Computed values

PBE gives ScAl3O6 [P-3m1] a lattice parameter a of 3.137 angstrom, a unit cell dimension c of 11.71 angstrom, a D_calc of 3.694 g/cm³, an average nearest-neighbor distance ⟨dNN⟩ of 1.909 angstrom, a shortest Al–neighbor distance in the first coordination shell of 1.811 angstrom and a largest Al–ligand distance in the first coordination shell of 2.032 angstrom.

LDA gives Ag [R-3m] (+1.5% uniaxial strain along [1-100]) a theoretical Eg of 0.00 eV. As measured, unstrained Ag (phase not stated) has a band gap of 0 eV (a metal, no gap).

PBEsol predicts that Fe3Se4 [C2/m] (+0.8% biaxial strain in the (010) plane) has a lattice parameter a of 11.98 angstrom, a cell parameter along the b axis of 3.395 angstrom, a unit cell dimension c of 5.991 angstrom, a D_calc of 7.378 g/cm³, an average nearest-neighbor distance ⟨dNN⟩ of 2.363 angstrom and a shortest Se–neighbor distance in the first coordination shell of 2.343 angstrom. Experimentally, Fe3Se4 (C2/m) has b = 3.53 Å (diffraction, on the paper's own axes). Experimentally, unstrained Fe3Se4 (monoclinic, pseudo NiAs type, C2/m) has a density of 6.52 g/cm³ (powder, 293 K, X-ray density from cell, neutron diffraction).

PBEsol gives PtNiSi2 [P2_1] (+2% biaxial strain in the (001) plane) a lattice parameter a of 5.912 angstrom, a cell parameter along the b axis of 5.497 angstrom, a unit cell dimension c of 6.683 angstrom, a D_calc of 9.479 g/cm³, an average nearest-neighbor distance ⟨dNN⟩ of 2.348 angstrom and a shortest Pt–neighbor distance in the first coordination shell of 2.402 angstrom.

PBE gives phi-AgIn2 (+2.4% biaxial strain in the (100) plane) (remark: doubtful) a total energy per atom referenced to zero strain of 6.514 meV atom⁻¹.

PBEsol gives ordered In0.75Sc0.25N [P3m1] a D_calc of 6.104 g/cm³, an average nearest-neighbor distance ⟨dNN⟩ of 2.131 angstrom, a lattice parameter a of 3.535 angstrom, a unit cell dimension c of 11.20 angstrom and a mean distance between the scandium site and the 4 closest atoms of 2.104 angstrom.

MACE-MPA-0 (machine-learned potential) predicts that 2H-CuInO2 [P6_3/mmc] (remark: without LO-TO splitting) has a maximum zone-center phonon frequency (no LO-TO splitting) of 638 cm^-1. Experiment gives CuInO2 (3-layer polytype, R-3m) a highest zone-centre phonon of 678 cm⁻¹ (powder, Raman).

PBEsol predicts that a freestanding sheet of ordered W0.5Mo0.5S2 (-2% uniaxial strain along a shortest lattice vector) has a total energy per atom referenced to zero strain of 5.523 meV atom⁻¹ and a uniaxial stress (tension positive) of -3.082 N/m.

LDA gives ordered In0.5Ga0.5P0.5Sb0.5 [P3m1] (+1.2% biaxial strain in the (0001) plane) a total energy per atom referenced to zero strain of 3.258 meV atom⁻¹ and a half-trace of the in-plane stress tensor (compression negative) of 1.623 GPa.

MACE-MPA-0 (machine-learned potential) predicts that Li4MoRu3P4 [Amm2] has a formation energy of -0.59 eV per atom.

PET-OMat-S (machine-learned potential) gives WSiC2 [P3m1] a GH of 74.56 GPa, a Young's modulus (Voigt–Reuss–Hill average) of 200.8 GPa, a second-order elastic constant C11 of 333.9 GPa, a second-order elastic constant C12 of 139.8 GPa, a second-order elastic constant C13 of 143.4 GPa and a second-order elastic constant C33 of 467.4 GPa.

SCAN gives ordered ZnS0.4Se0.4Te0.2 [I-4m2] a conduction-band effective mass of 0.14 m0.

PBE+SOC predicts that tetragonal BaTiO3 [P4mm] (remark: doubtful) has a reciprocal of the direction-averaged inverse hole effective mass of 1.127 m0.

PBE gives wurtzite GaN a theoretical minimum vertical band gap of 1.692 eV. Experiment gives it a band gap of 3.39 eV (2H, direct).

Tersoff (force field) predicts that ordered Si0.5Ge0.5 [P-6m2] (-1% uniaxial strain along [11-20]) has a lowest zone-centre optic mode frequency (negative when imaginary) of 125.8 cm^-1.

LDA gives ZnTe [P6_422] (+1.5% biaxial strain in the (0001) plane) a total energy per atom referenced to zero strain of 3.177 meV atom⁻¹ and a half-trace of the in-plane stress tensor (compression negative) of 1.357 GPa.